First-principles data

AlSbO<sub>4</sub> (space group I4<sub>1</sub>md, no. 109), (3 1 0) slab
functional: r2SCAN meta-GGA
remark: may be polar
γ<sub>surf</sub>: 1.68 J/m^2

magnesium rhodium copper silicide Mg<sub>4</sub>RhCu<sub>6</sub>Si<sub>6</sub> (space group Im-3m, no. 229)
functional: GGA-PBEsol
G-modulus: 22 GPa
Young's modulus (Y): 61 GPa

TlGa2I3 (space group P21/m), (11-1) surface
functional: r2SCAN+rVV10
remark: perhaps lowered by a distortion
γ<sub>surf</sub>: 0.25 J/m^2

LiAgCdSnSe4 (space group I-4)
functional: HSE06 hybrid DFT
theoretical minimum direct band gap: 1.67 eV

CdAl3SiN5 (space group P21)
functional: r2SCAN+rVV10
net magnetization: 0.00 μB per atom

Na2AuBi (space group Cmcm)
functional: r2SCAN+rVV10
average volume per atom: 26.0 Å³/atom

Ca3Mg5Zn10 (space group Cc)
functional: r2SCAN meta-GGA
ω<sub>max</sub>(Γ) without LO-TO splitting: 280 cm^-1
lowest optic-mode frequency ω<sub>opt</sub>,min: 51 cm^-1
frequency of Ca vibrating in phase with its periodic images: 172 cm^-1

ScWC2 (space group P63/mmc), wavelength: 633, thickness: 10
functional: r2SCAN, from the optical spectrum
Drude plasma frequency: 4.26 eV

LiNi2O4 (space group P4332)
functional: r2SCAN+U
largest atom-resolved magnetic moment: 1.67 μ_B
μ<sub>0M</sub>: 0.00 T
magnetic energy difference ΔE = E<sub>other</sub> − E<sub>FM</sub> (lowest-energy other order): -2 meV per magnetic atom

molybdenum phosphide MoP (space group P-6m2, no. 187)
functional: phonons alone in PBEsol, at 300 K
electron mean free path at room temperature: 11.3 nm

CdGeS (space group Imm2)
functional: G0W0 from r2SCAN (with r2SCAN's spin-orbit coupling added)
theoretical smallest direct gap from G0W0 with spin-orbit coupling: 0.81 eV
theoretical difference between the direct and fundamental band gaps (G0W0+SOC): 0.00 eV

InLiSeS (space group F-43m, no. 216)
functional: r2SCAN+rVV10
bulk modulus K: 54 GPa

Zn<sub>4</sub>Cd<sub>3</sub>HgMg<sub>4</sub>As<sub>8</sub> (space group I4<sub>1</sub>, no. 80)
functional: HSE06 hybrid DFT
theoretical minimum direct band gap: 0.85 eV

calcium magnesium silicide Ca<sub>3</sub>Mg<sub>6</sub>Si<sub>5</sub> (space group P6<sub>3</sub>/m, no. 176), (11-23) slab
functional: r2SCAN meta-GGA
γ<sub>surf</sub>: 0.92 J/m^2

lanthanum nickel oxide La<sub>2</sub>NiO<sub>4</sub> (space group P4<sub>2</sub>/ncm, no. 138), temperature: 300
functional: Boltzmann equation in PET-OMat, on a structure that the potential relaxed and DFT didn't
relative coherence contribution to the lattice thermal conductivity at room temperature (BTE, machine-learned potential): 31.34 %
proportion of heat-carrying phonon scattering due to 4-phonon interactions at room temperature (Peierls-Boltzmann equation, machine-learning force field): 10.8 %
phonon mean-free-path at a normalised accumulated thermal conductivity of 0.5 at room temperature (Peierls–Boltzmann equation, ML interatomic potential): 5.4 nm
phonon thermal conductivity along a at room temperature from the BTE with MLIP force constants: 2.08 W m⁻¹ K⁻¹
bb component of the lattice thermal conductivity tensor at room temperature (BTE with MLIP force constants): 2.08 W m⁻¹ K⁻¹
κ<sub>ph</sub> ∥ c (300 K, BTE, ML potential): 2.12 W m⁻¹ K⁻¹

nickel platinum oxide NiPtO<sub>4</sub> (space group Cmmm, no. 65)
functional: r2SCAN+U
average volume per atom: 10.4 Å³/atom

HfTaWSn intermetallic (space group Cmcm, no. 63)
functional: GGA-PBEsol
ΔE<sub>f</sub>: -0.16 eV/atom

iridium telluride IrTe<sub>4</sub> (space group P2/m, no. 10)
functional: vdW-DF-cx
net magnetization: 0.00 μB per atom

molybdenum ruthenium gallium silicide MoRuGa<sub>2</sub>Si<sub>2</sub> (space group F222, no. 22)
functional: r2SCAN meta-GGA
ΔE<sub>f</sub>: -0.35 eV/atom

LaPt<sub>4</sub>Cu intermetallic (space group P-6m2, no. 187), (10-11) slab
functional: r2SCAN meta-GGA
γ<sub>surf</sub>: 1.63 J/m^2

CsKSb (space group P63/mmc)
functional: r2SCAN+rVV10
net magnetization: 0.00 μB per atom

aluminum nitride AlN
functional: HSE06 hybrid DFT
net magnetization: 0.00 μB per atom

molybdenum oxide Mo<sub>2</sub>O<sub>3</sub> (space group Pbcn, no. 60)
functional: r2SCAN+U
average volume per atom: 11.6 Å³/atom

Sc<sub>2</sub>O<sub>2</sub>Se (space group P-3m1, no. 164), temperature: 300
functional: Boltzmann equation in r2SCAN+rVV10
average κ<sub>lat</sub> (r2SCAN+vdW, 300 K): 13.6 W m⁻¹ K⁻¹
lowest directional κ<sub>L</sub> at room temperature (r2SCAN, phonon BTE): 11.98 W m⁻¹ K⁻¹
max-to-min anisotropy ratio of the phonon thermal conductivity at room temperature from r²SCAN BTE calculations: 1.20
r2SCAN BTE mode-averaged phonon linewidth normalized by frequency at room temperature: 1.29 %
coherence fraction κ<sub>C</sub>/(κ<sub>P</sub> + κ<sub>C</sub>) at room temperature from r2SCAN BTE calculations: 1.05 %

aluminum tin oxide Al<sub>2</sub>SnO<sub>5</sub> (space group C2/c, no. 15)
functional: HSE06 hybrid DFT
theoretical E<sub>g</sub>: 5.17 eV

In<sub>2</sub>Sn<sub>3</sub>Bi<sub>2</sub> intermetallic (space group Pnnm, no. 58)
functional: r2SCAN+rVV10
theoretical E<sub>g</sub>: 0.00 eV

ZrSiO<sub>4</sub> (space group I4<sub>1</sub>/amd, no. 141), temperature: 300
functional: r2SCAN meta-GGA
highest principal lattice thermal conductivity (LTC) at room temperature from an r2SCAN phonon BTE calculation: 23.76 W m⁻¹ K⁻¹
average LTC at room temperature excluding isotope scattering, from r2SCAN Boltzmann transport calculations: 21.50 W m⁻¹ K⁻¹
proportion of heat-carrying phonon scattering due to four-phonon interactions in an r2SCAN BTE calculation at room temperature: 3.4 %
mean free path above which phonons carry half of the heat at room temperature (Boltzmann transport, r²SCAN): 52.8 nm
r2SCAN phonon thermal conductivity in the a direction at room temperature from Boltzmann transport theory: 19.75 W m⁻¹ K⁻¹
BTE-calculated b-direction phonon thermal conductivity κ<sub>ph</sub> at room temperature in r2SCAN: 19.75 W m⁻¹ K⁻¹
measured: thermal conductivity = 0.0401 W/(cm K) (zircon, single crystal, in the basal plane, 318.7 K, natural crystal with some impurity)

Li<sub>2</sub>NdAgBi intermetallic (space group P4/nmm, no. 129)
functional: r2SCAN meta-GGA
energy relative to the most stable decomposition products: 32 meV/atom
total DOS at the Fermi energy: 0.42 per eV per atom

V<sub>4</sub>Mo<sub>3</sub> intermetallic (space group R-3, no. 148), start: r²SCAN
functional: G0W0 from r2SCAN
G0W0 quasiparticle lifetime of electrons 2 eV above the Fermi level: 9.1 fs
single-shot GW inelastic MFP of excited electrons at 2 eV: 3.2 nm
G0W0 hole lifetime at 2 eV: 4.6 fs
hole IMFP at 2 eV (G0W0): 0.8 nm
single-shot GW inelastic MFP of excited electrons at 5 eV: 0.8 nm

indium sulfide In<sub>4</sub>S<sub>5</sub> (space group C2/m, no. 12)
functional: r2SCAN+rVV10
crystal density: 5.12 g/cm^3
energy relative to the most stable decomposition products: 67 meV/atom
E<sub>coh</sub>: 3.56 eV/atom
total DOS at the Fermi energy: 0.22 per eV per atom

hafnium zirconium titanium oxide HfZr<sub>2</sub>TiO<sub>8</sub> (space group P2<sub>1</sub>, no. 4)
functional: r2SCAN+rVV10
mean refractive index change per unit pressure: 5.37 10⁻³ per GPa
maximum stress-optic coefficient: 17.25 per TPa
largest longitudinal-mode acousto-optic figure of merit: 12.58 10⁻¹⁵ s³/kg
highest value of the Brillouin figure n⁷p²/(ρv): 943 10⁻⁹ m² s/kg

ZrN (space group R-3m), spin-orbit: if heavy
functional: linear response in r2SCAN
dimensionless e-ph coupling constant: 0.64
measured: ZrN (Fm-3m): electron–phonon coupling constant = 0.6266 (by McMillan's formula)